Calculated properties

* Al2BiP (space group I-42d), (110) surface: r²SCAN+rVV10 specific surface energy 0.8 J/m²
* HfGeO4 (space group I41/amd, no. 141): r²SCAN net spin moment 0.0 μ_B/atom
* Ti3TlN (space group Pm-3m): r²SCAN cell volume per atom 15 A^3/atom
* Y2Hf2N3 (space group C2/m, no. 12): r²SCAN net spin moment 0.0 μ_B/atom
* Bi2Ge3Te6 (space group R3m, no. 160): r²SCAN+rVV10 cell volume per atom 31 A^3/atom; vs experiment: volume = 28.37 Å³/atom (diffraction)
* CaPdBN (space group P4/nmm, no. 129): phonons alone in r²SCAN, at 300 K conduction-electron mean free path at 300 K calculated with r2SCAN plus any correction for spin-orbit interaction 6.8 nm, resistivity due to electron-phonon scattering at 300 K 130.90 micro-ohm cm
* Ba3Ru2O9 (space group R-3m, no. 166): r²SCAN shear elastic modulus 51 GPa, elastic modulus (E) 133 GPa
* La2PtCu3 (space group Imm2): GGA-PBEsol ρ 9.05 g/cm3, E_compound − E_competing phases 36 meV atom⁻¹, total density of states (TDOS) at EF 0.78 per eV per atom
* Fe3GaSi2 (space group P-3m1, no. 164): r²SCAN, with independent particles optical constant k of the film at 365 nm 2.42, n (film, λ = 365 nm) 2.02
* Cu2BeSiTe4 (space group I-4): r²SCAN+rVV10 shear elastic modulus 33 GPa, elastic modulus (E) 84 GPa
* CePd2Ga3 (space group P6/mmm, no. 191): r²SCAN (remark: the magnetic order is undecided) net spin moment 0.0 μ_B/atom
* InSCl (space group Pmmn, no. 59): r²SCAN+rVV10 shear elastic modulus 21 GPa, elastic modulus (E) 52 GPa
* Sr3Ir (space group Cmcm): Eliashberg theory (on r²SCAN's linear response, with PBEsol's spin-orbit correction) electronic heat capacity coefficient calculated with r2SCAN, after any correction for spin-orbit interaction 7.03 mJ/(mol K²), r2SCAN superconducting critical temperature from the anisotropic Eliashberg equations with any spin–orbit coupling (SOC) correction applied 0.0 K, electron-phonon interaction constant λ 0.18, isotropic Migdal–Eliashberg critical temperature 0.0 K, λ × mean-squared phonon energy from r2SCAN (SOC correction included, if any) 16 meV², logarithmic moment ω_log of the Eliashberg spectral function at the r2SCAN level, after any spin-orbit correction 7.2 meV
* Y3InTe2 (space group Immm, no. 71): Boltzmann equation in r²SCAN+rVV10 (remark: without scattering by electrons; metallic, and in good metals electrons carry most of the heat; the lattice part leaves out scattering by electrons, so may be too high) ratio of maximum to minimum directional lattice thermal conductivity at 300 K from the Boltzmann transport equation with the r2SCAN functional 1.65, 300 K lattice thermal conductivity (LTC) in the lowest-κ direction from r2SCAN Boltzmann transport calculations 13.94 W/m·K, average lattice thermal conductivity at 300 K from the Boltzmann transport equation with r2SCAN 16.97 W/m·K
* Ca7W4O19 (space group C2/m): r²SCANh cell volume per atom 12 A^3/atom
* BaSF (space group C2/m, no. 12): HSE calculated bandgap 3.6 eV; vs experiment: band gap = 2.7 eV (optical reflectance)